{"formula": "platinum gold nickel silicide (PtAuNi2Si4)", "sg": "Pm", "xc": "DFT (PBEsol)", "volume [Å³/atom]": 13.8}
{"formula": "NbPBr", "sg": "P-6m2", "xc": "LAK", "density of states within about 0.4 eV of the Fermi level [states/eV per atom]": 0.618}
{"formula": "tetragonal Ruddlesden-Popper Hf2Sr3O7", "sg": "I4/mmm", "xc": "DFT (PBE)", "theoretical smallest direct gap [eV]": 3.892}
{"formula": "PbBaN2C2S2Cl2", "sg": "Pm", "case": "ε = -2.4% along [010], all other strain components zero", "xc": "DFT-LDA", "remark": "doubtful", "mean electron mass [m_e]": 0.81}
{"formula": "skutterudite iridium triantimonide", "xc": "DFT (PBEsol)", "volume [Å³/atom]": 25.0, "observed": "volume = 24.76 Å³/atom (diffraction)"}
{"formula": "rock-salt strontium selenide", "sg": "Fm-3m", "xc": "DFT (PBE)", "theoretical smallest direct gap [eV]": 2.804, "observed": "smallest direct gap = 4.47 eV (NaCl structure, 2 K, at X)"}
{"formula": "intermetallic Co5Pd", "sg": "R32", "case": "-2% [1-100] uniaxial strain", "xc": "SCAN", "density of states within about 0.2 eV of the Fermi level [states/eV per atom]": 0.708, "spin polarisation near the Fermi level [%]": -65.75, "largest spin moment on one atom [μB]": 1.896}
{"formula": "ordered CdSe0.2Te0.8", "sg": "I4/mmm", "xc": "rev-vdW-DF2", "bulk modulus [GPa]": 51}
{"formula": "cubic perovskite barium titanate", "case": "-0.5% [110] uniaxial strain", "xc": "DFT (PBEsol)", "energy relative to the unstrained cell [meV/atom]": 0.316, "uniaxial stress, positive in tension [GPa]": -1.511}
{"formula": "Y2ScInN4", "sg": "R3m", "case": "+1.2% biaxial strain in the (11-20) plane", "xc": "DFT (PBEsol)", "lattice constant a [Å]": 3.377, "lattice constant c [Å]": 32.62, "density [g/cm³]": 6.146, "mean distance to the nearest neighbour [Å]": 2.341, "shortest distance from N to its first shell of neighbours [Å]": 2.274, "longest distance from N to its first shell of neighbours [Å]": 2.440}
{"formula": "GeBiSb3Te7", "sg": "P3m1", "xc": "r2SCAN+rVV10", "hole mass (harmonic mean over directions) [m_e]": 0.087}
{"formula": "silver bismuth tantalum oxide (AgBiTa2O7)", "sg": "P4/mmm", "xc": "HSE06@PBE", "theoretical smallest direct gap [eV]": 3.623}
{"formula": "MoTaS3Se", "sg": "P3m1", "case": "(0001) biaxial strain, ε = +1%", "xc": "optB88-vdW", "density of states within about 0.2 eV of the Fermi level [states/eV per atom]": 0.451}
{"formula": "Cd2Cs2Br3F3", "sg": "R-3m", "xc": "DFT (PBEsol)", "remark": "without LO-TO splitting", "top optical phonon [cm-1]": 318}
{"formula": "BiAl3As2O12", "sg": "C2", "xc": "DFT (PBE)", "volume [Å³/atom]": 15.3}
{"formula": "ordered Sc0.5Ga0.5N", "sg": "P3m1", "xc": "DFT (PBEsol)", "density [g/cm³]": 4.633, "mean distance to the nearest neighbour [Å]": 1.984, "lattice constant a [Å]": 3.359, "lattice constant c [Å]": 5.235, "mean distance from the Ga site to its 4 nearest neighbours [Å]": 1.996}